| crystal | symmetry | case | functional | remark | maximum zone-center phonon frequency (no LO-TO splitting) [cm⁻¹] | expt. |
|---|---|---|---|---|---|---|
| cesium rubidium telluride (CsRbTe) | P4/nmm | (001)-plane biaxial strain: -3% | DFT-PBEsol | without LO-TO splitting | 88 | - |
| α-tantalum hemicarbide | P-3m1 | (11-20)-plane biaxial strain: +0.8% | DFT-HSE06 | without LO-TO splitting | 680 | - |
| Pb7S5Se2 | R3m | - | PET-OMAD-S (machine-learned potential) | without LO-TO splitting | 235 | - |
| PbGe2Te3 | Cm | (001)-plane biaxial strain: +1% | DFT-r2SCAN | without LO-TO splitting | 158 | - |
| hafnium tin platinum sulfide (Hf2SnPtS8) | C2/m | - | DFT-PBEsol | without LO-TO splitting | 331 | - |
| Y4CS3 | I4/mmm | - | PET-OMAD-S (machine-learned potential) | without LO-TO splitting | 460 | - |
| rock-salt strontium oxide | - | - | PET-OMAD-S (machine-learned potential) | without LO-TO splitting | 195 | highest zone-centre phonon = 227 cm⁻¹ (infrared dielectric response) |
| Mg5O2Te3 | I-4m2 | - | DFT-r2SCAN | without LO-TO splitting | 468 | - |
| intermetallic CsMg4Bi3 | P4/mmm | - | PET-MAD-S 1.6 (machine-learned potential) | without LO-TO splitting | 253 | - |
| BaPt3 | R-3m | -3% uniaxial strain along [11-20] | MACE-MPA-0 (machine-learned potential) | without LO-TO splitting | 182 | - |
| intermetallic RuCuZnSn | F-43m | - | DFT-r2SCAN | doubtful: differences from other cells or methods may come from unequal k-meshes, smearings or other settings; without LO-TO splitting | 194 | - |
| intermetallic Ti3Cu | P4/mmm | - | MACE-MPA-0 (machine-learned potential) | without LO-TO splitting | 230 | - |
| GaAl2BP4 | R3m | - | DFT-r2SCAN | without LO-TO splitting | 725 | - |
| Si (silicon) | Ia-3 | [001] axis strained uniaxially by +1.5% | GFN1-xTB (tight binding) | without LO-TO splitting | 381 | unstrained Si (diamond, Fd-3m): highest zone-centre phonon = 520.2 cm⁻¹ (single crystal, 298 K, Raman scattering) |
| MnPd5P | P4/mmm | - | DFT-PBEsol | without LO-TO splitting | 342 | - |
| Cd2Hg4STe5 | P3m1 | [1-100] axis strained uniaxially by +1% | DFT-r2SCAN | without LO-TO splitting | 262 | - |
| BaLaZnNbO6 | P1 | - | SevenNet-0 (machine-learned potential) | without LO-TO splitting | 714 | - |
| EuMnCoP2 | I-4m2 | - | DFT-PBEsol | without LO-TO splitting | 435 | - |
| Sb2ScAlO6 | R3m | +2.25% [1-100]/[0001] shear strain | DFT-r2SCAN | without LO-TO splitting | 761 | - |
| ordered Be2Zr0.5Ti0.5 | Immm | - | DFT-PBEsol | without LO-TO splitting | 636 | - |
| YNaOS | R-3m | - | DFT-HSE06 | without LO-TO splitting | 541 | - |
| Ta2W | C2/m | - | DFT-PBEsol | without LO-TO splitting | 191 | - |
| zinc indium fluoride (ZnInF6) | R-3 | +3.6% [0001]/[1-100] shear strain | PET-MAD-S 1.6 (machine-learned potential) | without LO-TO splitting | 529 | - |
| K6Cu2IBr3 | C2 | - | PET-MAD-S 1.6 (machine-learned potential) | without LO-TO splitting | 133 | - |
| TaPt5 | C2/m | - | DFT-r2SCAN | without LO-TO splitting | 176 | - |
| Ba2PtAu | Amm2 | - | HSE12s | without LO-TO splitting | 104 | - |
| In2Ga3P4Sb | R3m | - | SOGGA | without LO-TO splitting | 364 | - |
| Ba2Br5 | Ibam | -1.5% biaxial strain in the (001) plane | DFT-PBEsol | without LO-TO splitting | 152 | - |
| lead mercury telluride (Pb3HgTe4) | P4/mmm | - | PET-MAD-S 1.6 (machine-learned potential) | without LO-TO splitting | 112 | - |
| intermetallic TiMoNi | Fmmm | - | EAM (force field) | without LO-TO splitting | 345 | - |
| Rb3CrO3F3 | R3 | - | DFT-HSE06 | without LO-TO splitting | 958 | - |
| thallium indium sulfide (TlInS) | Cmcm | (001)-plane biaxial strain: -2.4% | PET-OMAD-S (machine-learned potential) | without LO-TO splitting | 222 | - |